* CuGaO2 (space group R-3m), on the lattice of CuInO2: HSE06 computed smallest direct gap 2.387 eV [experiment: CuGaO2 (Pna21): optical gap = 1.47 eV (at an unstated temperature, by diffuse reflectance, on a powder)]
* AlB5N6 (space group P-62m), at 1.5 GPa: HSE06@PBE computed smallest direct gap 5.272 eV
* HfZrCl8 (space group P2), +3% biaxial strain in the (001) plane, other dimensions held: rev-vdW-DF2 computed smallest direct gap 3.530 eV
* S4Se2Sn3 (space group P-3m1): HSE06 computed smallest direct gap 1.661 eV
* Bi2O2Se (space group I4/mmm), under +3% shear between [100] and [001]: HSE06 computed smallest direct gap 1.992 eV
* BInN4Sc2 (space group P2/m): rev-vdW-DF2 computed smallest direct gap 1.210 eV
* HgS2Se2Zn3 (space group Cm), uniaxial [100] strain of -1.5%: PBEsol computed smallest direct gap 0.476 eV
* Al2GaN3 (space group P3m1), ε_biax = +1% in the (0001) plane: GW (G0W0 from PBE) computed smallest direct gap 4.089 eV [experiment: Al2GaN3 (alloy, P63mc): band gap = 4.87 eV (film, optical transmittance and reflectance)]
* Ge2Se3Sn2Te (space group Pm), under +3.38% shear between [010] and [001]: rev-vdW-DF2 (remark: doubtful: the k-points may have missed a band edge, or a crossing of bands) computed smallest direct gap 0.656 eV
* MoS8W3 (space group Imm2): GFN1-xTB (tight binding) computed smallest direct gap 1.780 eV [experiment: Mo0.25W0.75S2 (alloy, P63/mmc): band gap = 2.27 eV (1 layer, 300 K, scanning tunnelling spectroscopy)]
* Cd3O8SnZn4 (space group Cm): RPBE computed smallest direct gap 1.387 eV
* Mg3O4Zn (space group P3m1): PBEsol computed smallest direct gap 2.142 eV
* cubic perovskite O3SrTi, uniaxial [111] strain of -1.6%: GW (G0W0 from PBE) computed smallest direct gap 3.593 eV [experiment: unstrained O3SrTi (perovskite, Pm-3m): smallest direct gap = 3.75 eV (ellipsometry)]
* GeIn2Mg3O8 (space group Cm), at the lattice parameters of Cd3In2GeO8: mBJ computed smallest direct gap 3.171 eV
* HfZrTi2O8 (space group I-4m2): PBEsol computed smallest direct gap 3.489 eV
* Mg2SeTe (space group P-6m2): HSEsol+SOC computed smallest direct gap 1.718 eV